Calculated properties

According to PBEsol, Ce3Ta2N6 (I4/mmm) has a f-electron excitation energy to the unoccupied bands in the Hubbard-I approximation of 2.4 eV.
At the r2SCAN+U level, BaNiOF2 (P4/mmm) shows a volume of 13.5 A^3/atom.
According to r2SCAN, AgAl(SO4)2 (C2/m) has a volume of 12.1 A^3/atom.
At the r2SCAN level, LuPtIn (F-43m) shows a ΔH_f of -0.97 eV/atom.
According to r2SCAN, MnCoSi (P4/nmm) has a ΔH_f of -0.38 eV/atom.
At the r2SCAN+rVV10 level, CoFeS4 (P2_1/c) shows a highest magnetic moment on any atom of 1.07 Bohr magnetons, a volume magnetization μ_0M of 0.14 T, an abs((N_↑ − N_↓)/(N_↑ + N_↓)) at E_F of 100 % and an energy gain of the FM state over the most stable alternative spin configuration of 18 meV per magnetic atom.
According to r2SCAN+rVV10, Hf2VTe2 (I4/mmm) (non-spin-polarized) has a volume of 23.1 A^3/atom.
At the r2SCAN level, CaSiN2 (Pbca) shows a volume of 12.0 A^3/atom. Experiment gives CaSiN2 (Pbca) a volume of 12.11 Å³/atom (150 K, diffraction).
At the G0W0 from r2SCAN, before the exciton level, CoPS (Pca2_1) shows a computed E_g (G0W0, no excitonic correction) of 1.84 eV.
At the PBE level, γ′-Fe3NiN shows a mass per unit volume of 7.44 g/cm³, an energy relative to competing phases of 27 meV atom⁻¹, a cohesive energy of the solid of 5.01 eV/atom and a total density of states (TDOS) at E_F of 0.92 per eV per atom.
According to a study of an altermagnet's splitting in HSE06 (with r2SCAN's k-mesh correction), MnCN2 (Pnnm) has a mean altermagnetic spin-splitting energy calculated with the HSE06 hybrid functional of 0.053 eV.
According to r2SCAN, EuZn2P2 (P-3m1) has a ΔH_f of -0.86 eV/atom.